- Ag2InSb (P4/mmm): PBEsol cell volume per atom 21 A^3/atom
- CuAl5 (P-3m1), -3% axial strain in the [0001] direction: optB86b-vdW cell volume per atom 16 A^3/atom
- ordered W0.6Mo0.4 (Fmmm), under biaxial strain of +1% in the (001) plane: PET-OMat-S (machine-learned potential) cell volume per atom 16 A^3/atom
- wurtzite zinc telluride (P63mc), under biaxial strain of -0.5% in the (0001) plane: PBE+D3(BJ) cell volume per atom 28 A^3/atom; vs measured: unstrained ZnTe (P63mc): volume 27.59 Å³/atom (diffraction)